We ran HSE06 on chalcopyrite CdSnAs2 and found that its computed width of the largest electronic gap close to EF is 0.345 eV and its computed occupied-unoccupied gap is 0.345 eV. Experiment gives CdSnAs2 (I-42d) a band gap of 0.26 eV.

We ran SCAN+rVV10 on a neutral F interstitial in RbSbTe2 in R-3m (28-atom cell) and found that its computed width of the largest electronic gap close to EF is 0.744 eV and its computed occupied-unoccupied gap is 0.000 eV.

We ran DD-RSH-CAM on Ca2Mg2CuP3 in P63/mmc and found that its computed width of the largest electronic gap close to EF is 1.284 eV and its computed occupied-unoccupied gap is 1.284 eV.

We ran HSE06 on C_N (site 4 of 4) in In5GaN6 in R3 (1 in 12) and found that its computed width of the largest electronic gap close to EF is 0.602 eV and its computed occupied-unoccupied gap is 0.000 eV.

We ran r2SCAN on V_H^0 in KCrC4H4O10 in C2/m (40-atom cell) and found that its computed width of the largest electronic gap close to EF is 1.632 eV and its computed occupied-unoccupied gap is 0.351 eV.

We ran HISS on RbMnO2 in P-1 (remark: not the ground state) and found that its computed width of the largest electronic gap close to EF is 3.859 eV, its computed occupied-unoccupied gap is 3.859 eV and its largest on-site spin moment is 3.457 μ_B.

We ran LDA on As_P in Cd3PCl3 in Pm (1 in 4) and found that its computed width of the largest electronic gap close to EF is 0.925 eV and its computed occupied-unoccupied gap is 0.925 eV. Measurements on undoped Cd3PCl3 (phase not stated) find an optical gap of 2.7 eV (UV-visible absorption).

We ran HSE06 on H_O (3-fold site) in M-type LuTaO4 (6.25% H) and found that its computed width of the largest electronic gap close to EF is 3.769 eV, its computed occupied-unoccupied gap is 1.774 eV, its total magnetic moment per cell is 1 μ_B and its largest on-site spin moment is 0.671 μ_B.

We ran PBEsol on V2O5 in Fdd2 and found that its computed width of the largest electronic gap close to EF is 2.871 eV and its computed occupied-unoccupied gap is 2.871 eV. Experimentally, V2O5 (Pmmn) has a band gap of 2.24 eV (single crystal).

When V_S^0 (site 3 of 5) in Mg2Zn4S5Se in Cm (36-atom cell) is calculated with HSE06, the computed width of the largest electronic gap close to EF is 3.065 eV and the computed occupied-unoccupied gap is 3.065 eV.

When Na substituting for Sr in SrBi2O4 in C2/m (1 in 4) is calculated with DSH (remark: doubtful), the computed width of the largest electronic gap close to EF is 2.461 eV.

We ran HSE12 on Se_O (site 1 of 4) in MgHfTi2O7 in C2 (1 in 21) and found that its computed width of the largest electronic gap close to EF is 4.328 eV and its computed occupied-unoccupied gap is 4.328 eV.

When a neutral B-on-P antisite in B2NP in P-4m2 (64-atom cell) is calculated with sX-LDA (remark: doubtful: the k-points may have missed a band edge, or a crossing of bands), the computed width of the largest electronic gap close to EF is 0.462 eV and the computed occupied-unoccupied gap is 0.462 eV.

When V_O^0 (site 5 of 8) in ordered Hf0.25Zr0.75O2 in Cm (36-atom cell) is calculated with HISS, the computed width of the largest electronic gap close to EF is 4.198 eV and the computed occupied-unoccupied gap is 2.313 eV.

When Sc substituting for Ag in AgNCO in Cmcm (12.5% Sc) is calculated with HSEsol, the computed width of the largest electronic gap close to EF is 1.652 eV and the computed occupied-unoccupied gap is 1.000 eV. Experimentally, undoped AgNCO (Cmcm) has an optical gap of 4.0 eV (optical).

When rock-salt CdS in Fm-3m is calculated with GW (G₀W₀@HSE06) (remark: doubtful), the computed width of the largest electronic gap close to EF is 1.236 eV and the computed occupied-unoccupied gap is 1.236 eV. As measured, CdS (greenockite, P63mc) has a band gap of 2.4 eV.

When a neutral Ti-on-Ca antisite in CaPbTi2O6 in Amm2 (40-atom cell) is calculated with OFR2 (remark: doubtful: the moment doesn't fit the electron count, so bands are partly filled on this k-mesh), the computed width of the largest electronic gap close to EF is 2.342 eV and the computed occupied-unoccupied gap is 0.000 eV.

We ran GW (G₀W₀@r2SCAN) on Ga_Al^0 (site 1 of 3) in YGaAl6N8 in P-42m (32-atom cell) and found that its computed width of the largest electronic gap close to EF is 3.903 eV and its computed occupied-unoccupied gap is 3.903 eV.

When F substituting for O (5-fold site) in Ba3SrTa2O9 in P63/m (1 in 18) is calculated with N12, the computed width of the largest electronic gap close to EF is 3.662 eV and the computed occupied-unoccupied gap is 0.000 eV.

We ran PBEsol+D3 on V_Te^0 (next to 2 Cd and 2 Hg) in ordered Cd0.75Hg0.25Te in Pmm2 (32-atom cell) and found that its computed width of the largest electronic gap close to EF is 0.828 eV and its computed occupied-unoccupied gap is 0.828 eV. In experiments on Cd0.75Hg0.25Te (alloy, F-43m), the optical gap is 1.15 eV (film, electrodeposited as x = 0.72, annealed at 300 C with Hg loss, optical absorption).

When Ra2ZnTeO6 in Fm-3m is calculated with RS-DDH, the computed width of the largest electronic gap close to EF is 2.357 eV and the computed occupied-unoccupied gap is 2.357 eV.

We ran LDA on InGa5Al2N8 in C222 and found that its computed width of the largest electronic gap close to EF is 1.822 eV and its computed occupied-unoccupied gap is 1.822 eV.

When H_O in zinc-blende ZnO (12.5% H) is calculated with r2SCAN, the computed width of the largest electronic gap close to EF is 2.053 eV and the computed occupied-unoccupied gap is 0.000 eV. As measured, undoped ZnO (zinc blende, F-43m) has a band gap of 3.27 eV.

We ran HSE06 on V_Te^0 (site 3 of 4) in Zn3Al2Te6 in R3 (33-atom cell) and found that its computed width of the largest electronic gap close to EF is 1.663 eV and its computed occupied-unoccupied gap is 1.663 eV.